Computed values

According to HSE06 hybrid DFT, tetragonal ordered Mo$_{0.5}$W$_{0.5}$Si$_2$ (P4/nmm) (+2% (001) biaxial strain) has a density of states within about 0.4 eV of the Fermi level of 0.054 states/eV per atom.

At the DFT (PBEsol) level, Ta4MoRuC2N4 (Cm, #8) (+1% biaxial strain in the (001) plane) shows a density of states within about 0.4 eV of the Fermi level of 0.441 states/eV per atom, an energy relative to the unstrained cell of 3.084 meV/atom and a mean in-plane stress, positive in tension of 4.463 GPa.

According to DFT (PBEsol), monoclinic Zn$_6$AuCuIr$_4$ (C2/m) (Immm-ordered) has a density of states within about 0.4 eV of the Fermi level of 0.268 states/eV per atom and an energy relative to the C2/m order of -3.120 meV/atom.

According to N12, orthorhombic MoTa$_{11}$ (Cmmm) has a density of states within about 0.4 eV of the Fermi level of 1.199 states/eV per atom.

According to r2SCAN meta-GGA, La4Sc4Ge4CN (Cmmm) (+2.4% uniaxial strain along [100]) has a density of states within about 0.4 eV of the Fermi level of 0.495 states/eV per atom, an energy relative to the unstrained cell of 6.966 meV/atom and a uniaxial stress, positive in tension of 4.117 GPa.

According to HISS, monoclinic CrNbMo$_2$W$_2$C$_6$ (Cm) (-3.6% (001) biaxial strain) has a density of states within about 0.4 eV of the Fermi level of 0.203 states/eV per atom, an energy relative to the unstrained cell of 74.88 meV/atom and a mean in-plane stress, positive in tension of -35.32 GPa.

At the r2SCAN+rVV10 level, orthorhombic NiNb$_2$ (Fmmm) (Fmmm-ordered) shows a density of states within about 0.4 eV of the Fermi level of 0.823 states/eV per atom.

According to optPBE-vdW, monoclinic TaMo$_3$S$_7$Te (Pm) has a density of states within about 0.4 eV of the Fermi level of 0.356 states/eV per atom.

According to r2SCAN meta-GGA, full-Heusler FeCo$_2$Si has a density of states within about 0.4 eV of the Fermi level of 0.331 states/eV per atom, a spin polarisation near the Fermi level of -11.46 % and a largest spin moment on one atom of 3.054 μB. In experiments on it, the ordered moment is 2.6 μB (L2_1 full Heusler, for Fe, 300 K, XMCD at L2).

According to DFT-LDA, trigonal Rh$_3$Fe$_2$Ge (P$\bar{3}$m1) (at the lattice parameters of Fe$_2$Co$_3$Ge) has a density of states within about 0.4 eV of the Fermi level of 1.108 states/eV per atom, a spin polarisation near the Fermi level of -18.17 % and a largest spin moment on one atom of 2.310 μB.

At the PBEsol+SOC level, MnH2 (manganese(II) hydride) (I4/mmm, #139) (at 5 GPa) (remark: not the ground state) shows a density of states within about 0.4 eV of the Fermi level of 0.730 states/eV per atom, a largest spin moment on one atom of 1.978 μB and a largest orbital moment on one atom, in size of 0.013 μB.

According to BEEF-vdW, tetragonal AgNiPt$_4$ (P4/mmm) (ferromagnetic order) has a density of states within about 0.4 eV of the Fermi level of 1.151 states/eV per atom, a spin polarisation near the Fermi level of -18.40 % and a largest spin moment on one atom of 0.818 μB.

According to DFT (PBEsol), tetragonal Fe$_9$PdPt$_2$ (P4/mmm) (uniaxial strain ∥ [001]: -0.5%) has a density of states within about 0.4 eV of the Fermi level of 1.188 states/eV per atom, a spin polarisation near the Fermi level of -37.98 % and a largest spin moment on one atom of 2.662 μB.

According to DFT (PBEsol), monoclinic ZnSn$_4$PbSe$_6$ (P2/m) has a density of states within about 0.4 eV of the Fermi level of 0.141 states/eV per atom.

According to DFT (PBEsol), rhombohedral Pd$_9$ScMg$_2$ (R$\bar{3}$m) has a density of states within about 0.4 eV of the Fermi level of 0.657 states/eV per atom.

According to rev-vdW-DF2, trigonal VMo$_3$S$_3$Se$_5$ (P3m1) has a density of states within about 0.4 eV of the Fermi level of 0.267 states/eV per atom, a spin polarisation near the Fermi level of -15.37 % and a largest spin moment on one atom of 0.643 μB.

According to r2SCAN-L, RuSn2 (I4/mcm) has a density of states within about 0.4 eV of the Fermi level of 0.680 states/eV per atom.

According to r2SCAN+D3(BJ), monoclinic ordered VS$_{0.25}$Se$_{1.5}$Te$_{0.25}$ (Cm) (at the lattice parameters of Mo$_4$SSe$_6$Te) has a density of states within about 0.4 eV of the Fermi level of 0.259 states/eV per atom, a spin polarisation near the Fermi level of -24.78 % and a largest spin moment on one atom of 1.118 μB.

According to r2SCAN meta-GGA, triclinic Cr$_3$Mo$_3$W$_6$C$_7$N$_5$ (P1) (+1% (001) biaxial strain, out-of-plane dimension fixed) has a density of states within about 0.4 eV of the Fermi level of 0.336 states/eV per atom, an energy relative to the unstrained cell of 5.076 meV/atom and a mean in-plane stress, positive in tension of 8.121 GPa.

According to AM05, tetragonal Al$_8$Ga$_4$PtAgLa$_2$ (I4/mmm) has a density of states within about 0.4 eV of the Fermi level of 0.259 states/eV per atom.

At the r2SCAN+rVV10 level, HfTaSe4 (P-3m1) shows a density of states within about 0.4 eV of the Fermi level of 0.334 states/eV per atom, a shear modulus (Hill average) of 27.17 GPa, a Young's modulus (Hill average) of 66.06 GPa, an elastic constant C11 of 132.5 GPa, an elastic constant C12 of 29.78 GPa and an elastic constant C13 of 10.24 GPa.

According to r2SCAN meta-GGA, orthorhombic PbCu$_2$BeSe$_4$ (Fmm2) has a density of states within about 0.4 eV of the Fermi level of 0.440 states/eV per atom.

According to HLE17, Nb3PtS6Se2 (P3m1) has a density of states within about 0.4 eV of the Fermi level of 0.490 states/eV per atom.

According to DFT (PBEsol), Ti2TaAlIr4Pt8 (Fmm2) has a density of states within about 0.4 eV of the Fermi level of 0.474 states/eV per atom.

At the r2SCAN meta-GGA level, orthorhombic Al$_6$PdCo$_5$ (Cmmm) (uniaxial ε_[010] = +1.5%, ε$_⊥$ = 0) shows a density of states within about 0.4 eV of the Fermi level of 0.389 states/eV per atom, a spin polarisation near the Fermi level of 34.84 % and a largest spin moment on one atom of 0.734 μB.

According to AM05, orthorhombic InSb (Cmcm) (under 2 GPa) has a density of states within about 0.4 eV of the Fermi level of 0.377 states/eV per atom.

At the DFT-LDA level, Ba3Sr2CaPd3Ag3 (C2) shows a density of states within about 0.4 eV of the Fermi level of 0.511 states/eV per atom.

According to N12, tetragonal Mo$_3$Nb$_2$Ta (I4/mmm) (ordered, space group I4/mmm, 67% unlike pairs) has a density of states within about 0.4 eV of the Fermi level of 0.754 states/eV per atom.

According to r2SCAN meta-GGA, cubic Au$_4$AgCu$_3$Hf$_4$Mg$_4$ (P$\bar{4}$3m) (at the lattice parameters of Mg$_4$Hf$_4$Cu$_3$AgZn$_4$) (remark: doubtful) has a density of states within about 0.4 eV of the Fermi level of 0.412 states/eV per atom.

According to HSE06 hybrid DFT, Gd4SnPTe2 (Imma) (C2/m order with 62% unlike pairs) (remark: doubtful) has a density of states within about 0.4 eV of the Fermi level of 0.229 states/eV per atom.

According to AM05, orthorhombic AuCu$_5$Co$_4$Hf$_6$ (Amm2) (uniaxial strain ∥ [001]: -1.6%) has a density of states within about 0.4 eV of the Fermi level of 0.728 states/eV per atom.

At the r2SCAN meta-GGA level, rhombohedral Ti$_2$W$_3$Si$_2$C$_7$ (R3m) (uniaxial strain ∥ [0001]: -2%) shows a density of states within about 0.4 eV of the Fermi level of 0.363 states/eV per atom, an energy relative to the unstrained cell of 3.984 meV/atom and a uniaxial stress, positive in tension of -5.337 GPa.